Calculated properties

At the r2SCAN+D3(BJ) level, tetradymite Bi2STe2 shows a lattice constant a of 4.255 Å and a lattice constant c of 30.44 Å. In the lab, it shows a = 4.238, c = 29.589 Å (tetradymite).
At the r2SCAN level, a substitutional P impurity at the S site in Bi2Rh3S2 (I2_13) (1-in-8 replacement) shows a lattice constant a of 8.248 Å, a mean dopant–neighbour distance over the 3 closest atoms of 2.291 Å and a relative variation of the volume per atom of -0.493 %.
At the r2SCAN+D3(BJ) level, NbS2 (R-3m) shows a lattice constant a of 3.366 Å, a lattice constant c of 18.06 Å, a crystal density of 4.413 g/cm³, a nearest-neighbor distance averaged over all atoms of 2.471 Å and an average interlayer distance d of 6.021 Å. As measured, NbS2 (rhombohedral, R3m) has a density of 4.4 g/cm³ (298 K).
At the r2SCAN level, Cd2Zn3Se2Te3 (Cm) shows a lattice constant a of 7.478 Å, a b lattice parameter of 4.325 Å, a lattice constant c of 17.91 Å, a crystal density of 5.566 g/cm³, a nearest-neighbor distance averaged over all atoms of 2.604 Å and an average distance d_avg from Se to the 4 nearest atoms of 2.604 Å.
At the r2SCAN level, B2O5SrZn (C2) shows a lattice constant a of 6.227 Å, a b lattice parameter of 9.087 Å and a lattice constant c of 3.809 Å.
According to r2SCAN, a substitutional Cs impurity at the Ba site in BaCa3Ir (R-3m) (1-in-7 replacement) has a lattice constant a of 8.059 Å, a lattice constant c of 9.856 Å, a mean dopant–neighbour distance over the 12 closest atoms of 4.057 Å and a relative variation of the volume per atom of 0.693 %.
According to r2SCAN, a substitutional Ge impurity at the Si site in O5SiW (C2/c) (1-in-4 replacement) has a lattice constant a of 7.483 Å, a b lattice parameter of 7.447 Å, a lattice constant c of 7.358 Å, a mean dopant–neighbour distance over the 4 closest atoms of 1.734 Å and a relative variation of the volume per atom of 1.290 %.
At the r2SCAN level, a substitutional K impurity at the Sr site in brownmillerite In2O5Sr2 (dopant: K, 12.5%) shows a lattice constant a of 15.93 Å, a b lattice parameter of 6.106 Å, a lattice constant c of 5.783 Å, a mean dopant–neighbour distance over the 7 closest atoms of 2.812 Å and a relative variation of the volume per atom of 0.147 %.
According to r2SCAN, Ge3La (R-3m) (remark: doubtful: the k-mesh, or the interpolation on it, may be too coarse) has a lattice constant a of 6.433 Å and a lattice constant c of 22.02 Å. In experiments on it, a = 6.376, c = 22.272 Å (powder X-ray diffraction).
At the r2SCAN level, SnGe7 (P-4m2) shows a lattice constant a of 4.098 Å and a lattice constant c of 11.58 Å.
At the PBEsol level, Cu substituting for Mn in MnFe4 (R-3m) (1 in 7) shows a lattice constant a of 3.934 Å, a lattice constant c of 12.06 Å, a mean dopant–neighbour distance over the 8 closest atoms of 2.448 Å and a relative variation of the volume per atom of 0.177 %.
At the r2SCAN level, a substitutional As impurity at the Mg site in B1 MgO (1-in-27 replacement) shows a lattice constant a of 4.236 Å, a mean dopant–neighbour distance over the 6 closest atoms of 2.260 Å and a relative variation of the volume per atom of 2.286 %.
According to r2SCAN, Cd2Nb2O7 (C2/m) has a lattice constant a of 6.822 Å, a b lattice parameter of 9.339 Å, a lattice constant c of 5.447 Å, a crystal density of 5.094 g/cm³, a nearest-neighbor distance averaged over all atoms of 1.927 Å and a ∠(a, c) of the conventional cell of 100.9 deg. Measurements on Cd2Nb2O7 (cubic, Fd-3m) find a density of 6.28 g/cm³ (298 K).
At the r2SCAN level, Na substituting for Si in Zr2Si (I4/mcm) (12.5% Na) shows a lattice constant a of 6.643 Å, a lattice constant c of 5.387 Å, a mean dopant–neighbour distance over the 10 closest atoms of 2.900 Å and a relative variation of the volume per atom of 2.095 %.
At the r2SCAN level, a substitutional P impurity at the S site (site 3 of 3) in S3Te2Zn5 (R3m) (1-in-12 replacement) shows a lattice constant a of 3.998 Å, a lattice constant c of 49.64 Å, a mean dopant–neighbour distance over the 4 closest atoms of 2.301 Å and a relative variation of the volume per atom of -0.484 %.
According to r2SCAN, a substitutional In impurity at the Ga site (3-fold site) in Ga5NSr6 (R-3c) (1-in-10 replacement) has a lattice constant a of 7.575 Å, a lattice constant c of 40.59 Å, a mean dopant–neighbour distance over the 3 closest atoms of 2.862 Å and a relative variation of the volume per atom of 1.511 %.